Computed values

As measured, TiMnO3 (R-3) has an ordered moment of 4.55 μB (powder, for Mn, 4.2 K, neutron diffraction). RPBE predicts that ilmenite-type TiMnO3 (remark: not the ground state) has a largest local magnetic moment (spin contribution) of 3.983 μ_B. PBE+U gives NaMnSn3O8 (Cm) a largest local magnetic moment (spin contribution) of 3.880 μ_B. r2SCAN gives GaAl2InO6 (gallium aluminum indium oxide) (R3, rhombohedral) (+1.5% shear deformation between [1-100] and [0001]) an average nearest-neighbor distance of 1.918 Å, a shortest Al nearest-neighbour distance of 1.878 Å and a largest Al–ligand distance in the first coordination shell of 2.020 Å. Measurements on PbFCl (P4/nmm) find a volume of 20.32 Å³/atom (diffraction). PBEsol gives matlockite (PbFCl) (P4/nmm, tetragonal) a V/N of 19.8 Å³/atom. LDA gives BaWSb2 (barium tungsten antimonide) (I4/mmm, tetragonal) (remark: doubtful) an electronic DOS in a window of about ±0.2 eV centered on the Fermi energy of 0.426 states/eV per atom. PBE predicts that the Lu-In compound LuIn3 (Pm-3m, cubic) has a bulk modulus B_0 of 55 GPa. r2SCAN+D3(BJ)-ATM gives Ti2HfTa2Si5 (titanium hafnium tantalum silicide) (R3m, rhombohedral) an electronic DOS in a window of about ±0.2 eV centered on the Fermi energy of 0.507 states/eV per atom. PBEsol gives a sheet of GeSe (-3% biaxial strain in its plane) an E_vac − E_CBM of 3.38 eV.